rhombohedral AuCu (space group R-3m, #166) / r2SCAN+D3(BJ)-ATM / mean atomic volume 14.7 Å³/atom; vs experiment: AuCu (P4/mmm): volume = 14.39 Å³/atom (diffraction)
HfZr2Cu (space group P4/mmm) / r2SCAN meta-GGA / mass per unit volume 8.817 g/cm³ / average nearest-neighbor distance ⟨d_NN⟩ 2.928 angstrom / lattice constant a 3.171 angstrom / unit cell dimension c 7.950 angstrom / average distance from the Cu site to its 12 nearest neighbors 2.961 angstrom
trigonal Mg2Pd3Sb (space group P-3m1, #164), -2.4% biaxial strain in the (0001) plane / r2SCAN meta-GGA / mean atomic volume 16.1 Å³/atom
trigonal ordered In0.5Ga0.5Se (space group P3m1, #156), at 1 GPa / HSE06+D3 / calculated direct band gap 1.282 eV
rhombohedral ordered In0.4Al0.6N (space group R3m, #160) / r2SCAN meta-GGA / mass per unit volume 5.098 g/cm³ / average nearest-neighbor distance ⟨d_NN⟩ 1.929 angstrom / lattice constant a 3.256 angstrom / unit cell dimension c 40.51 angstrom / average distance from the N site to its 4 nearest neighbors 2.009 angstrom
orthorhombic CuAlGaO4 (space group Imma, #74) / PBEsol+D3 / N(E) within ~0.4 eV of E_F 0.396 states/eV per atom / degree of spin polarisation around E_F -69.55 % / maximum site-projected spin moment 0.621 μB
tetragonal Co4Cu5 (space group I4/mmm, #139), on the lattice of Co4Pt5 / MACE-MPA-0 (machine-learned potential) / frequency of the lowest Γ-point optical mode (negative values denote imaginary frequencies) 76.27 cm⁻¹
orthorhombic ordered Ge0.5Si4.5C (space group Pmm2, #25) / HSE06 hybrid DFT (remark: doubtful) / calculated direct band gap 0.216 eV